{"compound": "palmierite-type Ba3V2O8", "experiment": "volume 15.88 Å³/atom (diffraction)", "method": "r2SCAN+rVV10", "atomic volume [Å³ per atom]": 16}
{"compound": "orthorhombic Ti5Pt", "space_group": "Cmmm", "method": "r²SCAN", "enthalpy of formation [eV/atom]": -0.4}
{"compound": "Pd3Se4", "space_group": "R-3m", "method": "r2SCAN+rVV10", "density ρ [g/cm3]": 7.72, "energy above the lowest-energy combination of other phases [meV/atom]": 68, "energy of cohesion [eV/atom]": 3.72, "Fermi-level density of states [per eV per atom]": 0.36}
{"compound": "1T-TiSe2", "system": "(0001) slab", "method": "optB86b-vdW", "surface energy [J m⁻²]": 0.2}
{"compound": "triclinic Bi7NbSi8O28", "space_group": "P1", "method": "HSE06", "theoretical energy band gap [eV]": 1.9}
{"compound": "α-PbO2-type MgF2", "experiment": "MgF2 (P42/mnm): refractive index 1.378 (at 1000 nm, Kodak Irtran 1), size of the birefringence 0.012 (single crystal, green light, optically positive)", "method": "r2SCAN, of the electrons alone, at long wavelengths", "optical refractive index": 1.402, "n_max − n_min": 0.009}
{"compound": "monoclinic ordered Cd0.5Zn0.5Te0.75Se0.25", "space_group": "C2", "method": "r2SCAN+rVV10", "density ρ [g/cm3]": 5.73, "energy above the lowest-energy combination of other phases [meV/atom]": 23, "energy of cohesion [eV/atom]": 2.59}
{"compound": "orthorhombic Pr3Pd6Sb5", "space_group": "Pmmn", "system": "neutral Sb monovacancy", "method": "r²SCAN", "remark": "4f moments left out", "vacancy-induced Δμ_tot [μB]": 0.00}
{"compound": "WO3", "space_group": "P4/nmm", "system": "neutral O vacancy, O-rich", "method": "r²SCAN", "defect formation enthalpy ΔHf [eV]": 2.2}
{"compound": "hexagonal BaAg3Zn2", "space_group": "P6/mmm", "system": "(21-32) slab", "method": "r2SCAN+rVV10", "WF [eV]": 3.2}
{"compound": "orthorhombic Sc5Si4", "space_group": "Pnma", "method": "PBEsol", "enthalpy of formation [eV/atom]": -0.8}
{"compound": "AlI3Cl6", "space_group": "C2/c", "method": "r2SCAN+rVV10", "hole polaron level depth (ε_pol − E_VBM) [eV]": 0.55, "self-trapping energy of the hole polaron [eV]": 0.183}